First-principles data

## GeSi4C4Sn [Cm]
GGA-PBE results
DOS within ~0.4 eV of E_F: 0.132 states/eV per atom

## MoReS4 [C2/m], sheet, layer count 1
GGA-PBE results
DOS within ~0.2 eV of E_F: 0.511 states/eV per atom

## NbSn2(010) [Fddd], 9.9 Å thick layer
r²SCAN+rVV10 results
E_vac − E_F: 4.02 eV

## ordered Sc0.5In0.5N(010) [C2/m], 6.5 Å thick layer
r²SCAN results
valence band maximum below the vacuum level: 4.45 eV

## ordered Sn0.5Ge0.5 [Pmna]
r²SCAN results
volume per atom: 28.7 Å3/atom

## CoFe [P21/m], neutral Co antisite on the Fe site (CoFe), 32-site supercell
r²SCAN results
average outward relaxation of the first-neighbor shell around the defect: -0.007 Å
largest displacement of a host atom: 0.023 Å

## ordered PtGe0.5Si0.5(010) [P21/m], 7.3 Å thick layer
optB88-vdW results
DOS within ~0.2 eV of E_F: 0.382 states/eV per atom

## HfSnS4 [Imma], P substituting for S (next to 1 Hf and 2 Sn), 1 in 16
GGA-PBE results
energy of substitution: 1.89 eV

## TiRhCoAl(110) [P4mm], 8.5 Å thick layer
revPBE results
E_vac − E_F: 4.10 eV

## B2 RuAl [Pm-3m]
r²SCAN results
volume per atom: 13.3 Å3/atom
observed: volume 13.39 Å³/atom (diffraction)

## MnCdV2O7 [C2]
DFT-LDA results
remark: not the ground state
mean bond length at the Mn site for 6-fold coordination: 2.030 Å
mean bond length at the Cd site for 6-fold coordination: 2.260 Å

## ordered BiAl0.5Ga0.5O3 [R3]
GGA-PBE results
remark: doubtful: it includes the strain energy of another functional's geometry
formation enthalpy: -1.73 eV per atom